Calculated properties

| Crystal | Space group | Case | Method | Remark | Result | experiment |
|---|---|---|---|---|---|---|
| GaGe2Sb | I-42d | neutral Ga-on-Ge antisite, 32-atom cell | PBEsol | - | DOS within ~0.4 eV of E_F 0.137 states/eV per atom | - |
| Ta7Mo | P4/mmm | Hf substituting for Mo, 1 in 4 | PBEsol | - | DOS within ~0.4 eV of E_F 1.213 states/eV per atom | - |
| Ba3AgSb2O9 | P-3m1 | neutral point defect H_i, 45 atoms/cell | r2SCAN | doubtful: a missing or small moment may come from starting with too little spin, or none | DOS within ~0.4 eV of E_F 0.191 states/eV per atom | - |
| Ti2WMoTe8 | Pmm2 | neutral point defect Li_i, 24 atoms/cell | r2SCAN | - | DOS within ~0.4 eV of E_F 0.530 states/eV per atom | - |
| CaRh4P3 | P4/mmm | - | r2SCAN | - | DOS within ~0.4 eV of E_F 0.357 states/eV per atom | - |
| BaAgAl3 | I4mm | - | v2-sregTM | - | DOS within ~0.4 eV of E_F 0.455 states/eV per atom | - |
| K2MgCoH6 | P-3 | neutral point defect K_i, 30 atoms/cell | r2SCAN | - | DOS within ~0.4 eV of E_F 0.123 states/eV per atom; spin polarization near the Fermi level 99.12 %; total spin magnetic moment of the cell 4 μB; largest on-site spin moment 0.947 μB | - |
| CrCuAl2 | P4/mmm | neutral point defect V_Cr, 32 atoms/cell | HSEsol | - | DOS within ~0.4 eV of E_F 0.283 states/eV per atom; spin polarization near the Fermi level 4.99 %; total spin magnetic moment of the cell 20.14 μB; largest on-site spin moment 3.378 μB | - |
| niobium diselenide (NbSe2) | P63/mmc | point defect Ta_Nb (site 1 of 2), substitution level 1/12 | GFN1-xTB (tight binding) | - | DOS within ~0.4 eV of E_F 0.973 states/eV per atom | - |
| Cs6Sn2Bi3Sb3 | P1 | - | MS1 | - | DOS within ~0.4 eV of E_F 0.162 states/eV per atom | - |
| Hf2RhNiCu2Al2 | P-4m2 | - | HSE06 | - | DOS within ~0.4 eV of E_F 0.404 states/eV per atom | - |
| Rh5In7 | I4mm | neutral point defect V_Rh (10-fold site), 36 atoms/cell | HSE06 | - | DOS within ~0.4 eV of E_F 0.424 states/eV per atom | - |
| Ti2TaVO8 | Imm2 | - | TASK | - | DOS within ~0.4 eV of E_F 0.284 states/eV per atom; spin polarization near the Fermi level 97.98 %; largest on-site spin moment 1.821 μB | - |
| Ta5B2Ge | Fmmm | point defect Hf_Ta (4-fold site), substitution level 1/20 | HISS | - | DOS within ~0.4 eV of E_F 0.275 states/eV per atom | - |
| IrCo2 | P-3m1 | point defect Ni_Co (site 4 of 4), 12.5% Ni doping | r2SCAN | not the ground state | DOS within ~0.4 eV of E_F 0.865 states/eV per atom; spin polarization near the Fermi level -33.66 %; total spin magnetic moment of the cell 15.29 μB; largest on-site spin moment 2.057 μB | - |
| Zr4C3P | R-3m | neutral point defect V_Zr (3-fold site), 32 atoms/cell | vdW-DF3-opt1 | - | DOS within ~0.4 eV of E_F 0.278 states/eV per atom | - |
| MgCuMn3O8 | C2/m | point defect Bi_Mn (site 1 of 2), substitution level 1/6 | PBEsol | doubtful | DOS within ~0.4 eV of E_F 0.188 states/eV per atom; spin polarization near the Fermi level 33.47 %; total spin magnetic moment of the cell 12 μB; largest on-site spin moment 2.485 μB | - |
| PtAgCu3 | I4mm | neutral point defect H_i, 25 atoms/cell | TM | doubtful | DOS within ~0.4 eV of E_F 0.366 states/eV per atom | - |
| MgZr3Ni8 | Cm | - | PBEsol | doubtful: it relaxed to a cell whose proportions differ from the given one's by over 8% | DOS within ~0.4 eV of E_F 0.789 states/eV per atom | - |
| Zr5Co2Ga | I4/mcm | - | r2SCAN | - | DOS within ~0.4 eV of E_F 0.995 states/eV per atom | - |
| Cr3Si-type Mo3Al | - | point defect Ge_Mo, substitution level 1/24 | PBEsol | - | DOS within ~0.4 eV of E_F 0.505 states/eV per atom | - |
| A15 Ta3Sn | - | point defect Mn_Sn, substitution level 1/8 | HSE06 | - | DOS within ~0.4 eV of E_F 0.743 states/eV per atom | - |
| YVO3 | Pnma | - | PBEsol | - | DOS within ~0.4 eV of E_F 0.476 states/eV per atom; spin polarization near the Fermi level 97.05 %; largest on-site spin moment 1.536 μB | ordered moment 1.6 μB (distorted perovskite, below 71 K, for V, neutron scattering) |
| nine-layer rhombohedral barium ruthenate | - | point defect Y_Ru (site 1 of 2), substitution level 1/6 | HSE06 | - | DOS within ~0.4 eV of E_F 0.333 states/eV per atom | - |
| Nb2VWC3 | R3m | neutral point defect Nb_W, 28 atoms/cell | PBEsol | - | DOS within ~0.4 eV of E_F 0.395 states/eV per atom | - |
| IrNi7GeSi7 | Pm | Mn substituting for Ni (site 3 of 7), 7.14% Mn | r2SCAN+rVV10 | - | DOS within ~0.4 eV of E_F 0.295 states/eV per atom; spin polarization near the Fermi level -9.66 %; total spin magnetic moment of the cell 2.196 μB; largest on-site spin moment 2.218 μB | - |
| Zr2NbPt9 | P4/mmm | point defect Zn_Pt (site 2 of 4), substitution level 1/18 | optPBE-vdW | doubtful: the average over energy may be far from the value at the Fermi level itself, and can even change the other way | DOS within ~0.4 eV of E_F 0.829 states/eV per atom | - |
| LaScAl2 | Fm-3m | neutral point defect La_Al, 64 atoms/cell | r2SCAN | - | DOS within ~0.4 eV of E_F 0.495 states/eV per atom | - |
| Ta3ReSe8 | Imm2 | - | v2-sregTM | - | DOS within ~0.4 eV of E_F 0.378 states/eV per atom | - |
| CaIn2SnTe4 | P2/m | point defect Pb_In (site 2 of 2), substitution level 1/8 | SCAN | - | DOS within ~0.4 eV of E_F 0.392 states/eV per atom | - |
| Ga2Al2N3As | P1 | - | HSE06 | - | DOS within ~0.4 eV of E_F 0.031 states/eV per atom | - |
| MnFe2PtNi2 | P4mm | neutral point defect V_Fe (next to 4 Fe, 4 Ni and 4 Pt), 54 atoms/cell | vdW-DF2 | not the ground state | DOS within ~0.4 eV of E_F 1.104 states/eV per atom; spin polarization near the Fermi level -40.95 %; total spin magnetic moment of the cell 91.13 μB; largest on-site spin moment 3.371 μB | - |